Calculated properties

* Cd2PbS2Te [Imm2, No. 44]: mBEEF average volume per atom 31.3 Å³/atom
* Sc3NiGa2Al3 [P-62m, No. 189]: PET-OMat-S (machine-learned potential) average volume per atom 17.3 Å³/atom
* Ni5In [P-62m, No. 189]: PBEsol average volume per atom 11.8 Å³/atom
* MgCd3SeTeS2 [Amm2, No. 38]: MACE-MPA-0 (machine-learned potential) average volume per atom 29.1 Å³/atom
* CoNiCuGa2 [P3m1, No. 156]: HSE12s+SOC (remark: doubtful: the cell isn't fully relaxed) average volume per atom 14.0 Å³/atom
* zinc-blende BeS [F-43m], -1.5% biaxial strain in the (111) plane: PBEsol average volume per atom 13.8 Å³/atom
* In2NP [P3m1, No. 156]: r²SCAN average volume per atom 20.3 Å³/atom
* SrPdCuGe2 [I-4m2, No. 119]: SG4 average volume per atom 18.8 Å³/atom
* MgCdZn2Se2S2 [C2, No. 5]: BLYP average volume per atom 24.9 Å³/atom
* SnSi2 [Imma, No. 74], biaxially strained by -0.75% in the (001) plane: GFN1-xTB (tight binding) average volume per atom 24.5 Å³/atom
* MgGa2HfO6 [R3, No. 146], [11-20] axis strained uniaxially by +1.2%: MACE-MPA-0 (machine-learned potential) average volume per atom 10.9 Å³/atom
* Zr4CN2 [I4/mmm, No. 139]: HSE06 average volume per atom 14.0 Å³/atom
* Mn3Si [Fm-3m], -1.2% uniaxial strain along [001]: r²SCAN (remark: doubtful) average volume per atom 10.8 Å³/atom; vs measured: unstrained Mn3Si (Fm-3m): volume = 11.71 Å³/atom (diffraction)
* Pb2Sn4Se5Te [P3m1, No. 156]: r²SCAN average volume per atom 29.1 Å³/atom
* wurtzite CdSe [P63mc], -1.5% uniaxial strain along [11-20]: bond-order (force field) average volume per atom 27.5 Å³/atom; vs measured: unstrained CdSe (P63mc): volume = 28.05 Å³/atom (diffraction)
* Mg4GeSiO8 [P3m1, No. 156]: TPSS average volume per atom 10.9 Å³/atom
* wurtzite magnesium selenide: PBEsol average volume per atom 26.2 Å³/atom
* Sr2N2H [C2/c]: AM05 average volume per atom 17.8 Å³/atom
* Li2SnPbBr6 [Pm, No. 6]: PBEsol average volume per atom 31.4 Å³/atom
* BeMg3SeTeS2 [Cm], -0.8% uniaxial strain along [010]: r²SCAN average volume per atom 23.6 Å³/atom
* calcite CaCO3 [R-3c]: MACE-MPA-0 (machine-learned potential) average volume per atom 12.6 Å³/atom; vs measured: volume = 12.24 Å³/atom (diffraction)
* SrAgO2 [C2/m, No. 12]: r²SCAN average volume per atom 15.4 Å³/atom
* LuRu3B [Pm-3m, No. 221]: rev-vdW-DF2 average volume per atom 14.3 Å³/atom
* Cs4TeSe [P4/mmm]: HISS+SOC average volume per atom 54.3 Å³/atom
* Cu5Si [R32]: PET-OMat-S (machine-learned potential) average volume per atom 11.8 Å³/atom
* Pd4Au [Immm, No. 71], biaxially strained by +1% in the (010) plane: EAM (force field) average volume per atom 15.2 Å³/atom
* Sc4InYN6 [C2/m]: PET-OMat-S (machine-learned potential) average volume per atom 12.3 Å³/atom
* PdAlTe4 [P-1, No. 2]: PET-OMat-S (machine-learned potential) average volume per atom 26.3 Å³/atom
* Hf2SnGeO8 [Cmm2, No. 35]: PBEsol average volume per atom 11.6 Å³/atom
* bismuth oxyselenide (Bi2O2Se) [I4/mmm, No. 139]: HSE06 average volume per atom 18.4 Å³/atom; vs measured: volume = 18.49 Å³/atom (diffraction)
* germanium(II) selenide (GeSe) [I4/m, No. 87]: rVV10 average volume per atom 29.2 Å³/atom; vs measured: GeSe (Pnma): volume = 22.57 Å³/atom (diffraction)
* Al2RuPd [Fm-3m]: WC average volume per atom 13.6 Å³/atom